La2Ni7Al3 in P2/m / r2SCAN+rVV10 / K0: 130 GPa
Ca12Ag5In in Immm / r2SCAN / K0: 28 GPa
Ni3Si4 in R-3m, (10-14) surface, no spin / r2SCAN / specific surface energy: 1.39 J/m2
CuVO3 in C2/c / r2SCAN+U / calculated density: 4.44 g/cc / E_compound − E_competing phases: 38 meV atom⁻¹
RePt2 in Immm / r2SCAN / net magnetization: 0.00 μ_B/atom
ordered Cd0.25Zn0.75O in P3m1 / HSE06 / heat of formation: -1.37 eV/atom
Ti15TaS32 in R-3m / r2SCANh / mean atomic volume: 19.7 Å^3/atom
PdSO3 in P2_1/m / HSE06 / theoretical minimum direct band gap: 2.70 eV
Ti8Ni8H in P4/mmm, spin-paired calculation / r2SCAN / mean atomic volume: 12.7 Å^3/atom
GdHO in F-43m / r2SCAN / K0: 128 GPa
ordered Hg0.25Cd0.75Te in P-43m / HSE06 with spin-orbit coupling where it matters, averaged at 300 K, over all directions / direction-averaged hole mass from HSE06: 0.48 m0
La3Au3Bi4 in I-43d / r2SCAN / mean atomic volume: 28.1 Å^3/atom
Hf3SnN(131) slab in Cmcm / r2SCAN / E_vac − EF: 3.89 eV
Pd2SbPo in P-6m2 / r2SCAN+rVV10 (remark: with spin-orbit coupling) / E_compound − E_competing phases: 52 meV atom⁻¹
MgBe2Se3 in Cc / the study of doping limits (r2SCAN, against HSE06's band edges) / n-type Fermi-level limit below EC: 0.46 eV
CaTiAs2 in R-3m, (10-14) surface, slab: large / RPBE / adsorption energy of atomic oxygen at the GGA-RPBE level: -0.32 eV
YZn11(210) slab in I4_1/amd / RPBE (remark: relaxed again to a volume 9% larger than its try's) / adsorption energy of atomic oxygen at the GGA-RPBE level: -0.74 eV / DFT-RPBE CO adsorption energy: -0.68 eV / ΔE(*O) − ΔE(*CO) (GGA-RPBE): -0.07 eV
Nd3FeO6 in Cmc21 / r2SCAN (remark: without LO-TO splitting) / highest Γ-point phonon frequency: 643 cm^-1
hexagonal close-packed Re / r2SCAN+rVV10 / mean atomic volume: 14.6 Å^3/atom [measured: volume 14.71 Å³/atom (diffraction)]
CuAuGa2Te2Se2(110) slab in C2 / r2SCAN+rVV10 / specific surface energy: 0.35 J/m2
ReC4O4Cl in P2_1/c / r2SCAN+rVV10 / net magnetization: 0.00 μ_B/atom
Sc4SbTe3 in I4/mmm / r2SCAN+rVV10 / surface energy γ of the lowest-energy face in its most stable termination: 0.48 J/m2 / work function Φ for the most stable facet and termination: 3.66 eV
TiSe3(10-3) slab in P2_1/m / r2SCAN+D4 / specific surface energy: 0.24 J/m2
YMg2Cu9 in P63/mmc / r2SCAN / K0: 113 GPa